Task: estimate the DFT-HSE06 result for monoclinic PtPdSe₂S₂ in P2₁, no. 4 (-1.5% strain applied along the [100] axis).
Answer: calculated smallest direct gap 1.708 eV

Task: estimate the PET-OMAD-S (machine-learned potential) result for trigonal CaLa₂Hf in P3̄m1, no. 164.
Answer: volume per atom 31.6 Å3/atom

Task: estimate the SCAN result for Ge7Si in P3m1 (remark: doubtful: it includes the strain energy of another functional's geometry).
Answer: formation energy per atom 0.02 eV per atom

Q: What does PET-MAD-S 1.6 (machine-learned potential) give for high-temperature clinoenstatite (MgSiO₃) in C2/c, no. 15 ((001)-plane biaxial strain: +3%, cell clamped out of plane)?
A: The E_strained − E_unstrained is 13.81 meV atom⁻¹ and the average in-plane stress (σxx + σyy)/2 (tensile > 0) is 6.146 GPa.

Task: estimate the PET-OMat-S (machine-learned potential) result for trigonal GeSi₅C₅Sn in P3, no. 143.
Answer: formation energy per atom 0.10 eV per atom

Task: estimate the PET-OMat-S+D3(BJ) (machine-learned potential) result for trigonal In₃GaAl₂P₆ in P3m1, no. 156.
Answer: bulk modulus K 74 GPa

Q: What does DFT-r2SCAN give for monoclinic Mo₂TiCrN₄ in P2/m, no. 10?
A: The net spin moment is 0.00 μ_B/atom.

Q: What does PBE+D3 give for β-Si₃N₄ ([112̄0], [11̄00] shear strain component = +4.5%)?
A: The calculated band gap is 4.29 eV.
Experiment gives unstrained Si3N4 (amorphous) a band gap of 5.0 eV (stoichiometric).

Task: estimate the DFT-PBEsol result for orthorhombic AuGa in Cmmm, no. 65 (remark: doubtful: it relaxed to a cell whose proportions differ from the given one's by over 8%).
Answer: calculated band gap 0.00 eV
Experimentally, AuGa (B31, Pnma) has a band gap of 0 eV (a metal, no gap).

Task: estimate the Stillinger-Weber (force field) result for rhombohedral Zn₅S₃Te₂ in R3m, no. 160.
Answer: shear modulus (VRH average) 36.99 GPa, Hill-averaged Young's modulus 99.02 GPa, elastic tensor component C11 184.2 GPa, elastic tensor component C12 93.99 GPa, elastic tensor component C13 65.11 GPa and elastic tensor component C33 128.4 GPa

Task: estimate the PBE+D4 result for orthorhombic InGaN₂ in Pmc2₁, no. 26 (-1.5% strain applied along the [010] axis).
Answer: calculated smallest direct gap 0.579 eV
Measurements on In0.5Ga0.5N (alloy, wurtzite, P63mc) find a band gap of 1.75 eV (film, 295 K, optical absorption).

Q: What does LDA (VWN) give for sphalerite-type CdSe?
A: The calculated band gap is 0.40 eV.
Measurements on CdSe (F-43m) find a band gap of 1.7 eV (zincblende, 300 K).

Q: What does WC give for MgCd2ZnS4 in P3m1 (P3m1 order with 10% unlike pairs)?
A: The calculated band gap is 1.47 eV.

Task: estimate the DFT-PBEsol result for CaPdH3 in Pm-3m (on the lattice of CaNiH3).
Answer: average distance from each atom to its closest neighbor 1.883 Å and mean bond length between the Pd site and its 6 nearest neighbours 1.739 Å

Task: estimate the DFT-PBE result for tetragonal Sr₂HfSnO₆ in P4/mbm, no. 127.
Answer: formation energy per atom -2.81 eV per atom

Q: What does DFT-PBE give for cubic ScN in Fm3̄m, no. 225 (+1% strain applied along the [111] axis)?
A: The electronic density of states near the Fermi level (within about 0.2 eV) is 0.026 states/eV per atom.